First-principles data

r2SCAN meta-GGA predicts that the (100) surface of BaNd2CuO5 (P4/mbm) has a surface energy of 1.31 J/m2.
r²SCANh predicts that MgHg3Se4 (P-43m) has a magnetic moment of 0.00 μB/atom.
r2SCAN meta-GGA predicts that Li3Ni4Ga2 (P-3m1) has a density of 6.39 g/cm³, an energy above competing phases of 27 meV/atom, a cohesive energy of 3.47 eV/atom and a states at Fermi level of 0.34 per eV per atom.
r²SCAN+rVV10 predicts that BaGeSi3O9 (P-6c2) has a density-of-states mass of the electrons of 0.54 mₑ, a density-of-states mass of the holes of 6.90 mₑ, an electrons' least distance to the next band, among the states near their edge of 1.23 eV, an electron mass in the lightest direction of 0.43 mₑ, an electron mass in the heaviest direction of 0.63 mₑ and a distance from the electrons' edge to the other spin's of 0.00 eV.
r2SCAN meta-GGA gives a Heusler Pd₂TiSn(331) slab (Fm-3m, #225) a work function of 4.53 eV.
the study of a defect (r²SCAN, against HSE06's band edges) gives Rb incorporated on the Ba sublattice (RbBa) in orthorhombic Ba₂Ta₂O₇ (Cmcm, #63) a defect's formation energy in mid-gap, under the growth that favours it of 0.86 eV.
r2SCAN meta-GGA predicts that trigonal La₂CuIn₃ (P3m1, #156) has a density of 7.08 g/cm³, an energy above competing phases of 2 meV/atom, a cohesive energy of 3.73 eV/atom and a states at Fermi level of 0.10 per eV per atom.
r2SCAN meta-GGA gives tetragonal La₃HgO₂ (P4mm, #99) (remark: the magnetic order is undecided) a magnetic moment of 0.13 μB/atom.
r²SCAN+rVV10 gives orthorhombic barium metaniobate (Pmma, #51) a formation energy of -3.13 eV/atom.
HSE06 hybrid DFT gives rhombohedral barium manganate(V) (R-3m, #166) a largest atomic moment of 1.52 μB, a magnetisation of 0.00 T and a lead of parallel spins over the best other order of -2 meV per magnetic atom.
r2SCAN meta-GGA gives rock salt niobium carbide a shear modulus of 215 GPa and a Young's modulus of 524 GPa. When it is measured, the shear modulus is 188 GPa (B1, 300 K) and the Young's modulus is 580 GPa.
HSE06 hybrid DFT predicts that trigonal strontium magnesium tantalate (P-3m1, #164) has a theoretical least direct gap of 5.15 eV, a density of 6.84 g/cm³ and an energy above competing phases of 11 meV/atom.
r2SCAN meta-GGA predicts that Mn3Co2 (R-3m) has a density of 7.60 g/cm³, an energy above competing phases of 84 meV/atom, a cohesive energy of 3.94 eV/atom and a states at Fermi level of 0.70 per eV per atom.
HSE06 hybrid DFT predicts that BiGaTeO6 (P-31c) has a theoretical least direct gap of 3.94 eV and a theoretical band gap with spin-orbit coupling of 3.09 eV. Experimentally, BiGaTeO6 (P312) has a band gap of 3.49 eV (298 K, UV-vis diffuse reflectance).
r2SCAN meta-GGA predicts that Nb6Ni16Ge7 (Fm-3m) has a bulk modulus of 218 GPa.
a search for hops corrected in HSE06 (with a learned potential, which alone relaxed some or all structures) gives tetragonal Y₃Fe₄GaO₁₂ (I-42d, #122) a migration barrier for interstitial Cu along the easiest path, by HSE06 of 0.411 eV.
r2SCAN meta-GGA predicts that defect chalcopyrite mercury thiogallate has a density of 4.85 g/cm³, an energy above competing phases of -28 meV/atom and a cohesive energy of 3.24 eV/atom. In experiments on it, the density is 4.95 g/cm³ (chalcopyrite type).
r2SCAN meta-GGA predicts that rhombohedral Ba₃Sr₄O₇ (R-3m, #166) has a shear modulus of 48 GPa and a Young's modulus of 121 GPa.
r²SCANh gives monoclinic Bi₁₁Sc₁₂TaO₄₈ (C2, #5) a magnetic moment of 0.00 μB/atom.
r2SCAN meta-GGA gives tetragonal PmAlSi (I4₁md, #109) a shear modulus of 64 GPa and a Young's modulus of 155 GPa.
r2SCAN meta-GGA gives monoclinic Ti₅NbC₃ (C2/m, #12) a shear modulus of 119 GPa and a Young's modulus of 299 GPa.
r2SCAN meta-GGA gives Mn2Co3Ga (Cmmm) an energy of the cheapest swap of two unlike atoms of -0.12 eV.
r2SCAN meta-GGA gives α-manganese arsenide a largest atomic moment of 3.73 μB, a magnetisation of 1.23 T, a size of the spin polarisation at Fermi level of 8 % and a lead of parallel spins over the best other order of 74 meV per magnetic atom. When it is measured, the ordered moment is 3.5 μB (NiAs type, powder, for Mn, 130 K, magnetic form factor extrapolated to zero scattering vector, neutron diffraction) and the saturation magnetisation is 1.09 T (extrapolated to 0 K).
r²SCAN, harmonic predicts that monoclinic La₃Nb₈O₂₄ (C2/m, #12) has a lowest optical phonon at Γ (negative if imaginary) by r2SCAN of 57 cm⁻¹, a highest phonon at Γ without the LO shift by r2SCAN of 890 cm⁻¹, a lowest phonon among the waves that double the cell (negative if imaginary) by r2SCAN of -53 cm⁻¹, a most imaginary phonon (negative, or 0 if there is none) by r2SCAN of -53 cm⁻¹ and a top of the phonon spectrum by r2SCAN of 912 cm⁻¹.